Al2InGa3Sb6 in P31m, (10-10) surface, 13.1 Å film by PBEsol → electron affinity 4.03 eV
SnSiC2 in P3m1 by PBE → static permittivity 12.3
SnPb2Ge3 in I-4m2 by LDA → density of states within about 0.2 eV of the Fermi level 0.146 states/eV per atom
ZrTi2SnS8 in Pm, 2D sheet, 2 layers by LDA → electron affinity 6.11 eV
HfTa2Ge2Si4(001) slab in C222, 13.4 Å film by WC → work function 4.50 eV
Pd4Se7S in R3 by PET-OMat-S (machine-learned potential) → elastic Debye temperature 170.4 K
CdBiO2Br(010) slab in P21/m, 4.2 Å film by PBEsol → ionization energy 6.68 eV
Nb3Rh in Pm-3n, neutral rhodium vacancy, 32-atom cell by PBEsol → density of states within about 0.4 eV of the Fermi level 0.992 states/eV per atom
RuOCl2 in Immm, 2D sheet, 2 layers by LDA → work function 5.93 eV
ScAl3 in P4/mmm, germanium-for-aluminum substitution (site 1 of 2), under -1.5% of biaxial strain in the (001) plane, 8.33% Ge by PBE → density of states within about 0.4 eV of the Fermi level 0.349 states/eV per atom
rock salt HfN(001) slab in Fm-3m, 6.7 Å film by PBEsol → mean distance to the nearest neighbour 2.183 Å, distance between the film's outermost nuclei 4.674 Å, shortest distance between two atoms 2.112 Å
Sn2S3Se in Pm, sheet, 1 layer by rev-vdW-DF2 (remark: doubtful) → ionization energy 6.76 eV
Bi3SbSe2Te4(010) slab in Cm, 8.6 Å film by PET-OMAD-S+D3(BJ) (machine-learned potential) → surface energy 0.76 J/m2
InAl3N4 in Cm, neutral nitrogen vacancy (site 3 of 4), 32-atom cell by PBEsol → mean outward shift of the defect site's first shell of neighbours -0.056 Å, largest shift of a host atom 0.262 Å
AgInSe2 in P4/nmm, (100) surface, 5.9 Å film by PBEsol+D3(BJ) → work function 4.79 eV
GaAl3As2P2 in Pm by PBEsol → bulk modulus 78 GPa
SnSSe in P3m1, chlorine-for-sulfur substitution (site 2 of 3), 1 in 12 by PBE+D3(BJ) → substitution energy -0.42 eV
InGaSe2 in P3m1, 2D sheet, 3 layers by PBE+D3(BJ) → mean distance to the nearest neighbour 2.571 Å, height between the outermost atoms 21.41 Å, mean spacing of the layers 8.144 Å
WMoSi4(110) slab in Cmme, 3.9 Å film by rev-vdW-DF2 → density of states within about 0.2 eV of the Fermi level 0.623 states/eV per atom
B1 ZnO(001) slab, 10.8 Å film by HSE06@PBE → ionization energy 6.58 eV; vs measured: ZnO (P63mc): ionisation energy 7.4 eV
FeB-type LaSi(010) slab, 8.0 Å film by WC → density of states within about 0.2 eV of the Fermi level 0.746 states/eV per atom
bcc Mo by PBEsol → volume 15.4 Å³/atom; vs measured: volume 15.57 Å³/atom (diffraction)
Li7ZnSi4 in Cm, middle pair by PBEsol → density of states within about 0.4 eV of the Fermi level 0.204 states/eV per atom
FeSi-type RuSi(001) slab in P213, 9.4 Å film by LAK (remark: doubtful: it includes the strain energy of another functional's geometry) → surface energy 2.03 J/m2